First-principles data

According to LDA, Se substituting for S (site 2 of 3) in Ba2Sn3S8 (space group C2/m) (1 in 16) (remark: doubtful: it includes the strain energy of another functional's geometry) has a substitution energy E_sub of 0.31 eV.
At the PBEsol level, a (110)-oriented surface of Co-Cu-Al compound CoCu3Al (space group I4mm) (5.6 Å film) shows a calculated energy gap of 0.00 eV.
According to r2SCAN, a (110)-oriented surface of W-Ru-Zn compound WRu2Zn (space group Fm-3m) (6.4 Å film) has a surface energy γ of 2.75 J m-2.
According to N12, neutral antisite titanium on the rhodium sublattice (Ti_Rh) in titanium rhodium zinc germanide (TiRh4Zn2Ge) (space group P4/mmm) (32-atom cell, from the pure elements) (remark: doubtful: it includes the strain energy of another functional's geometry) has a defect formation enthalpy ΔHf of 1.48 eV.
According to HSE06, a (010)-oriented surface of barium silver bismuth sulfide (BaAgBiS3) (space group P21/m) (8.2 Å film) has an E_vac − E_CBM of 2.85 eV.
According to PET-OMAD-S (machine-learned potential), the Zr-Ti-Pd compound ZrTiPd (space group P4/mmm) has an average volume per atom of 17.5 Å³ per atom.
According to HSE12s, a (10-10)-cut slab of Ta-W-Mo compound Ta2W9Mo (about 8 Å thick ({211} on the underlying cubic axes)) has a calculated energy gap of 0.00 eV.
At the HISS level, a (101)-oriented surface of Ba-In compound Ba9In4 (space group I4/m) (16.2 Å film) shows a N(E) within ~0.2 eV of EF of 0.879 states/eV per atom.
According to PBEsol, the neutral neptunium vacancy (V_Np) in neptunium boride (NpB2) (space group P6/mmm) (24-atom cell, B-rich) has a defect formation enthalpy ΔHf of 2.95 eV.
According to HSE06, HfZr2Ti2N5 (space group Immm) has a N(E) within ~0.2 eV of EF of 0.323 states/eV per atom.
According to HSE06, the (11-20) surface of Rb2NaIrCl6 (space group P-3m1) (14.0 Å film) has a surface energy γ of 0.14 J m-2.
At the r2SCAN+D3(BJ)-ATM level, the neutral arsenic vacancy (V_As) in a sheet of AsSe2 (30-atom cell) shows a work function Φ of 5.38 eV.
At the HSEsol level, thallium replacing zinc (Tl_Zn) in zinc nitride (ZnN6) (space group C2) (1 in 4) (remark: doubtful: the cell isn't fully relaxed) shows a calculated maximum gap around the Fermi energy of 2.684 eV, a calculated electronic gap between occupied and empty levels of 0.840 eV, a total magnetic moment per cell of 1 μB and a maximum atom-resolved spin moment of 0.209 μB.
At the PBEsol+D3 level, Sn2S3Se (space group C2/m) shows a calculated energy gap of 0.97 eV.
According to rVV10, neutral antisite copper on the carbon sublattice (Cu_C) (site 1 of 3) in CuN3C3H4Cl (space group P-1) (24-atom cell) has a calculated maximum gap around the Fermi energy of 1.644 eV and a calculated electronic gap between occupied and empty levels of 0.207 eV.
According to rVV10, nickel selenide (NiSe) (space group P-3m1) has an average volume per atom of 19.4 Å³ per atom. In experiments on NiSe (P63/mmc), the volume is 15.51 Å³/atom (diffraction).
At the r2SCAN level, the Ca-Mg-Pd compound CaMgPd (space group Pnma) shows an average volume per atom of 22.3 Å³ per atom.
According to HSE06+D3(BJ), Hf2Ti2S5Se3 (space group Pm) has a calculated maximum gap around the Fermi energy of 0.600 eV and a calculated electronic gap between occupied and empty levels of 0.600 eV.
According to r2SCAN, iridium oxide (IrO2) (space group P42/mnm) has a calculated energy gap of 0.00 eV. In experiments on it, the band gap is 0 eV (rutile, metallic, no gap).
At the PBEsol level, a (010)-oriented surface of lead tin telluride (Pb5SnTe6) (space group C2/m) (13.6 Å film) shows an E_vac − E_CBM of 3.98 eV.
At the HSE06 level, In5Ga3As8 (space group P3m1) shows a calculated maximum gap around the Fermi energy of 0.469 eV and a calculated electronic gap between occupied and empty levels of 0.469 eV.
According to revTPSS, a neutral iron interstitial (Fe_i) in Fe-Al compound FeAl5 (space group P21/m) (36-atom cell) has a N(E) within ~0.4 eV of EF of 0.419 states/eV per atom.
At the MS1 level, a (11-20)-oriented surface of rubidium sodium lead arsenide (RbNaPb2As2) (space group P3m1) (8.5 Å film) shows an E_vac − E_CBM of 2.91 eV.
According to PBEsol, ZrTi2Pt2NiGe3 (space group Cm) has a hole effective mass (harmonic mean over directions) of 0.653 mₑ, a G_Hill of 69.79 GPa, a Young's modulus (Voigt–Reuss–Hill average) of 182.7 GPa, a largest normal-mode wavenumber at the simulation cell's Brillouin-zone center of 296.3 cm^-1, a Ti3Pt2NiGe3–Zr3Pt2NiGe3 mixing energy (Imm2 endmembers as reference) of 13.73 meV atom⁻¹ and a Hill-averaged Poisson ratio of 0.309.
At the PBEsol level, titanium replacing zirconium (Ti_Zr) in Hf-Zr-Ag compound HfZrAg (space group I4mm) (1 in 9) shows a substitution energy E_sub of 0.27 eV.
According to r2SCAN, a (100)-oriented surface of Mg-Ga compound MgGa5 (space group C2/m) (9.1 Å film) (remark: doubtful: it includes the strain energy of another functional's geometry) has a surface energy γ of 0.54 J m-2.
At the HSEsol level, a (110)-oriented surface of W-Cr-Fe-Al compound WCrFeAl (space group F-43m) (6.2 Å film) shows a N(E) within ~0.2 eV of EF of 0.331 states/eV per atom, a degree of spin polarisation around EF of 1.42 % and a maximum atom-resolved spin moment of 3.423 μB.
At the PBEsol level, selenium replacing arsenic (Se_As) in sodium aluminum arsenide (Na3AlAs2) (space group Ibam) (1 in 16) shows a calculated maximum gap around the Fermi energy of 0.706 eV and a calculated electronic gap between occupied and empty levels of 0.000 eV.
At the r2SCAN level, Hg substituting for Al in TiNb2Ru4Al (space group R-3m) (1 in 4) shows a substitution energy E_sub of 2.52 eV.
At the PET-OMAD-S (machine-learned potential) level, the Mg-Au-Zn compound Mg3AuZn8 (space group R3m) shows a G_Hill of 39.21 GPa, a Young's modulus (Voigt–Reuss–Hill average) of 101.4 GPa, an elastic stiffness coefficient c11 of 137.4 GPa, an elastic stiffness coefficient c12 of 56.09 GPa, an elastic stiffness coefficient c13 of 50.98 GPa and an elastic stiffness coefficient c33 of 142.7 GPa.
At the GAM level, the neutral titanium vacancy (V_Ti) (site 2 of 3) in H2Ti6O13 (space group C2/m) (42-atom cell, from the pure elements) (remark: doubtful: it includes the strain energy of another functional's geometry) shows a defect formation enthalpy ΔHf of 13.71 eV.
According to r2SCAN, Pd2In3 (space group P-3m1) has a unit-cell edge length a of 4.549 Å and a c of 5.567 Å. In experiments on Pd2In3 (P-3m1), a = 4.537, c = 5.508 Å.